- Ni2Se in Cmcm, +1% uniaxial strain along [001]: r2SCAN+rVV10 volume per atom 15.3 Å³/atom
- 1T-NbSe2 in P-3m1, +1.2% uniaxial strain along [1-100]: r2SCAN+D3(BJ) volume per atom 22.0 Å³/atom [measured: unstrained NbSe2 (P-6m2): volume 22.24 Å³/atom (diffraction)]
- Ti3Co7 in C2/m, at 2.5 GPa: SevenNet-0 (machine-learned potential) volume per atom 11.7 Å³/atom
- Ni3GeS2 in P63/mmc: rev-vdW-DF2 volume per atom 15.1 Å³/atom
- zinc(II) oxide in P3m1, [112̄0] axis strained uniaxially by +1.2%: DFT-r2SCAN directionally averaged hole effective mass (harmonic mean) 0.584 mₑ, median photon energy of the optical transitions 7.938 eV, E_strain 0.550 meV atom⁻¹, applied uniaxial stress (σ > 0 for tension) 1.315 GPa [measured: unstrained ZnO (P63mc): hole mass 0.59 m_e (overall value)]
- CoPt₂Pd in P4/mmm: DFT-r2SCAN DOS within ~0.2 eV of EF 0.881 states/eV per atom, mean Fermi velocity ⟨vF⟩ 4.528 10⁵ m/s, spin polarization P close to the Fermi level -48.67 %, maximum site-projected spin moment 2.253 μB
- ScAuSn in P6₃/mmc: WC (remark: doubtful: it includes the strain energy of another functional's geometry) structural energy difference relative to the P6̄2m form 0.13 meV atom⁻¹
- Hg4AgAl3 in P4/mmm: DFT-r2SCAN density 10.36 g/cm3, average distance from each atom to its closest neighbor 3.011 Å, a 3.074 Å, length of lattice vector c 16.82 Å, mean bond length between the Hg site and its 12 nearest neighbours 3.040 Å
- Sn₂Si₅C in I4̄, (001) biaxial strain, ε∥ = +3.6%, ε⊥ = 0: DFT-HSE06 calculated band gap Eg 0.61 eV
- SiGeO₄ in I4̄, sheared by +5.4% between the [100] and [001] axes: DFT-r2SCAN E_strain 3.352 meV atom⁻¹, shearing stress (τ) 1.291 GPa
- YAuZn in Pnma: DFT-PBEsol shear sound speed (polycrystalline) 1.474 km/s, elastic Debye temperature θD 183.8 K
- Ca₂MgGeN in P4/mmm: DFT-r2SCAN elastic modulus C44 64.23 GPa, ν (Hill average) 0.202, speed of sound (longitudinal, polycrystalline) 6.429 km/s, shear sound speed (polycrystalline) 3.927 km/s, elastic Debye temperature θD 477.8 K
- Rb₃NaS₂ in P4̄m2: DFT-HSE06 calculated band gap Eg 2.78 eV
- CaZrPb₂O₆ in P4mm: DFT-PBEsol directionally averaged hole effective mass (harmonic mean) 1.111 mₑ
- Zn₅S₃Se₂ in R3m, [0001] axis strained uniaxially by -0.75%: vdW-DF2 me* 0.12 mₑ
- Mg₂PN₃ in Cmc2₁: DFT-r2SCAN me* 0.40 mₑ